| crystal | symmetry | case | theory | result | lab value |
|---|---|---|---|---|---|
| rhombohedral Sc4SSe3Te2 | R3m | - | rev-vdW-DF2 | average volume per atom 25 Å³/atom | - |
| tetragonal HfRh | P4/mmm | - | DFT-r2SCAN | mean density of states in a window of roughly ±0.2 eV centred on EF 0.913 states/eV per atom; mean Fermi velocity ⟨vF⟩ 5.225 10⁵ m/s | - |
| monoclinic HfZr2VN4 | Cm | +1.5% uniaxial strain along [100], other dimensions held | DFT-PBEsol | mean density of states in a window of roughly ±0.4 eV centred on EF 0.411 states/eV per atom; highest spin moment of any atom 0.993 μB; strain energy 3.481 meV per atom; σ (uniaxial, tension positive) 6.802 GPa | - |
| orthorhombic C5H7Br2N5 | Pnma | - | rVV10 | electron effective mass 2.39 m0 | - |
| hexagonal Cd4ZnGaN2 | P-6m2 | - | r2SCAN+rVV10 | ΔHf 0.4 eV/atom | - |
| monoclinic Na3CrH6 | C2/m | -1.5% biaxial strain in the (001) plane | mBJ | strong-absorption onset (α = 10 μm⁻¹) 5.252 eV; 589 nm reflectivity 5.821 %; refractive index at a wavelength of 589 nm 1.636; optical constant k at λ = 589 nm 0.000; refractive index at a wavelength of 193 nm 2.341; optical constant k at λ = 193 nm 1.272 | - |
| cubic PdSi | Pm-3m | - | DFT (LDA) | mean density of states in a window of roughly ±0.2 eV centred on EF 0.353 states/eV per atom; mean Fermi velocity ⟨vF⟩ 9.012 10⁵ m/s | - |
| cubic BaSrInVO6 | F-43m | on the lattice of BaSrCoVO6 | optB88-vdW | calculated band gap Eg 2.1 eV | - |
| NaCl-type LaS | - | - | WC | average volume per atom 25 Å³/atom | volume 25.08 Å³/atom (diffraction) |
| monoclinic BeP2 | P2_1/c | - | DSH | calculated lowest direct band-gap energy E_dir 1.847 eV | - |
| orthorhombic TiWRu3Co2Ni | I2_12_12_1 | at 2 GPa | DFT-r2SCAN | cell parameter a 5.237 Å; unit-cell edge length b 5.238 Å; cell parameter along the c axis 14.78 Å; mass density 11.65 g cm⁻³; avg. NN distance rNN 2.561 Å; shortest bond length from Ru to its first coordination sphere 2.567 Å | - |
| YPd4Cu2Al | R-3m | - | DFT-PBEsol | mean density of states in a window of roughly ±0.2 eV centred on EF 0.422 states/eV per atom | - |
| hexagonal LaAlSiO | P6_3mc | at 7.5 GPa | DFT-HSE06 | electron effective mass 0.28 m0 | - |
| hexagonal Mo4NiGaC2 | P-6m2 | - | DFT-r2SCAN | mass density 8.622 g cm⁻³; avg. NN distance rNN 2.253 Å; cell parameter a 3.068 Å; cell parameter along the c axis 12.66 Å; average nearest-neighbor distance at the 3-coordinate Mo site 2.107 Å | - |
| cubic Ta2MoOs | Fm-3m | +3% biaxial strain in the (111) plane | DFT (LDA) | mean density of states in a window of roughly ±0.2 eV centred on EF 0.276 states/eV per atom; mean Fermi velocity ⟨vF⟩ 4.521 10⁵ m/s | - |
| monoclinic TlH2N | P2_1/m | +0.5% biaxial strain in the (001) plane | r2SCAN-L | electron effective mass 0.35 m0 | - |